DFT results

compound, space group, system, theory, remark, result, experiment
anti-ThCr2Si2-type Gd2BiO2, -, -, DFT (PBEsol), -, density of states within about 0.2 eV of the Fermi energy 0.140 states/eV per atom; electron spin polarization in an energy window around EF -10.67 %; largest atomic spin magnetic moment 6.830 Bohr magnetons, -
MoRh2Pt, Cmmm, -, DFT (PBEsol), -, density of states within about 0.4 eV of the Fermi energy 1.181 states/eV per atom; frequency of the highest optical mode at Γ in the computed cell 210.1 cm^-1, -
zirconium monogermanide (ZrGe), Cmcm, biaxially strained by +1.5% in the (001) plane, DFT (r2SCAN), -, density of states within about 0.2 eV of the Fermi energy 0.337 states/eV per atom; Fermi-surface average of vF 4.406 10⁵ m/s; E_strain 5.970 meV per atom; average of the two in-plane principal stresses (tension taken as positive) 3.341 GPa, -
WSi3O8, Immm, -, SevenNet-l3i5 (machine-learned potential), -, G_Hill 116.1 GPa; VRH Young's modulus 300.1 GPa; Poisson's ratio (Voigt–Reuss–Hill average) 0.293; polycrystalline P-wave velocity 8.147 km/s; polycrystalline shear wave velocity 4.411 km/s; elastic-constant Debye temperature TD 699.7 K, -
SrBeAsH, P3m1, -, DFT (r2SCAN), -, static dielectric constant 12.9, -
CuInAlGa3O8, R3m, -, BEEF-vdW, doubtful: it includes the strain energy of another functional's geometry, excess enthalpy over a mechanical mixture of F-43m CuInAl4O8 and F-43m CuInGa4O8 4.122 meV per atom, -
Rh2MnAl, P4/mmm, -, MS2, -, density of states within about 0.2 eV of the Fermi energy 0.533 states/eV per atom; Fermi-surface average of vF 3.090 10⁵ m/s; electron spin polarization in an energy window around EF 49.22 %; largest atomic spin magnetic moment 3.591 Bohr magnetons, -
LaHfNi2, Amm2, -, DFT (r2SCAN), -, computed band gap 0.00 eV, -
Sr4Sb2O, I4mm, -, SevenNet-l3i5 (machine-learned potential), -, wavenumber of the lowest-lying optical phonon at the Brillouin zone centre (negative if imaginary) 56.91 cm^-1, -
Sr4AsP11, P1, -, PET-OMat-S (machine-learned potential), -, atomic volume 24.3 A^3/atom, -
calcite lutetium borate, R-3c, -, DFT (r2SCAN), -, atomic volume 11.3 A^3/atom, volume 11.31 Å³/atom (diffraction)
AuNCO, Cmcm, -, rVV10, doubtful, hole eff. mass (directional harmonic avg.) 0.522 m0, -